Simulation summary

Within HSE06, FeCuGe2N4 (space group #7) is found to have a calculated least direct gap of 2.21 eV and a density of 5.90 g/cm³.

Cs2Sn2S5 (space group R3) was studied in r2SCAN+rVV10, where its energy of formation equals -0.9 eV per atom.

Within r2SCAN+U, NaZnFeF6 (space group P-31c) is found to have a volume of 12 Å³ per atom.

Cu2Sr11S7 (space group #160) (no spin) was studied in r2SCAN, where its density equals 3.50 g/cm³, its cohesive energy equals 4.13 eV/atom and its states at Fermi level equals 0.264 per eV per atom.

Within r2SCAN+rVV10, RbNaTiO3 (space group C2/c) is found to have a calculated band gap of 4.1 eV.

When CrAgSe2 (hexagonal delafossite-type, polar R3m) is measured, the saturation moment per atom is 0.7 μB (single crystal, in a saturating field, pulsed-field magnetization). Within r2SCAN+rVV10, CrAgSe2 (space group #166) is found to have a net moment of 0.0 μB per atom.

Within r2SCAN, Rb2BaPo2 (space group P-3m1) is found to have a density of 4.81 g/cm³, an energy above competing phases of 68 meV/atom and a cohesive energy of 2.91 eV/atom.

Within r2SCAN, TlPd2Gd2 (space group #127) is found to have an energy of formation of -0.8 eV per atom.

Within r2SCAN, WRe2B (space group Pnma) (no spin) is found to have a calculated band gap of 0.0 eV.

Within r2SCAN, TcFeF6 (space group #148) is found to have a net moment of 0.0 μB per atom.

RbNiI3 (space group P63/mmc) was studied in r2SCAN+rVV10, where its net moment equals 0.0 μB per atom.

Cs2KOsO6 (space group #44) was studied in r2SCAN, where its energy of formation equals -1.4 eV per atom.

AlCdGeN3 (space group #9) was studied in HSEsol, where its volume equals 12 Å³ per atom.

MnAg2I4 (space group #121) was studied in r2SCAN+U+rVV10, where its net moment equals 0.0 μB per atom.

Within r2SCAN+rVV10, MnCaSb2 (space group #62) is found to have an energy of formation of -0.7 eV per atom.

Li2ZnCl4 (space group Fd-3m) was studied in PBE, where its calculated band gap equals 4.1 eV.

Within HSE06, Lu2SrO4 (space group #227) is found to have a net moment of 0.0 μB per atom.

Fe2MnS4 (space group #5) was studied in r2SCAN, where its energy of formation equals -0.6 eV per atom.

Within HSE06, LuOF (space group #62) is found to have a calculated band gap of 7.4 eV.

Within r2SCAN+U, Ba3V4O12 (space group Cmm2) is found to have an energy of formation of -2.7 eV per atom.

ThYb3CeO5 (space group #160) was studied in r2SCAN+U, where its energy of formation equals -3.1 eV per atom.

CrLiNaAs (space group #129) was studied in r2SCAN, where its volume equals 17 Å³ per atom.

Within r2SCAN linear response, MnLi2SiO4 (space group #1) (transition: Curie) is found to have a Curie-Weiss temperature by linear response of -242 K.

Na8LiTe (space group P4/nmm) (no spin) was studied in PBE, where its energy of formation equals -0.3 eV per atom.